First-principles data

[r²SCAN+D3(BJ)-ATM] trigonal Mg₂Y₃Al in P-3m1, #164, point defect Au_Mg, 1 out of 12: average DOS within approximately ±0.4 eV of the Fermi level = 0.762 states/eV per atom
[r²SCAN+D3(BJ)] monoclinic MgWO₄ in C2/c, #15, atomically thin sheet, 2 layers thick: cleaving energy = 0.45 J m⁻²
[r²SCAN] tetragonal Hf₂Ti₂CN₃ in P4/mmm, #123: lattice constant a = 4.411 Å, cell parameter along the c axis = 4.437 Å
[r²SCAN+SOC] Ta4GaC3 in P63/mmc: average DOS within approximately ±0.4 eV of the Fermi level = 0.289 states/eV per atom
[r²SCAN+SOC] Ta5Ru in P4/mmm, (110) surface, 4.5 Å film: average DOS within approximately ±0.2 eV of the Fermi level = 1.252 states/eV per atom
[HLE17] cubic HfS₂(001) surface in Fd-3m, #227, film 12.8 angstroms in thickness: CBM depth below vacuum = 6.22 eV
[HSE] BaPdS₂, (110) thin film, t ≈ 11 Å, outermost Ba atoms replaced with Sr: CBM depth below vacuum = 3.02 eV
[r²SCAN] tetragonal BaTiN₂ in P4/nmm, #129, point defect V_Ti (q = 0), 32-atom supercell: maximum atomic displacement in the host lattice = 0.589 Å
[HSE] monoclinic Bi₃InSe₆ in P2₁/m, #11: calculated E_gap = 0.71 eV [measured: Bi1.5In0.5Se3 (alloy, R-3m): band gap 0.6 eV (film, optical)]
[r²SCAN] monoclinic In₂Ga₆P₇As in Cm, #8, point defect V_Ga (q = 0) (site 2 of 4), 32-atom cell, μi = μi(pure element): energy of formation = 4.09 eV
[HSE] tetragonal CuBS₂ in I-42d, #122, point defect Mn_Cu, 1 out of 8 (remark: doubtful: it includes the strain energy of another functional's geometry): substitution energy E_sub = 0.95 eV
[r²SCAN] tetragonal Ir₄Co in I4/m, #87 (remark: doubtful: two programs disagree under PBEsol): magnetic moment per atom = 0.49 μB/atom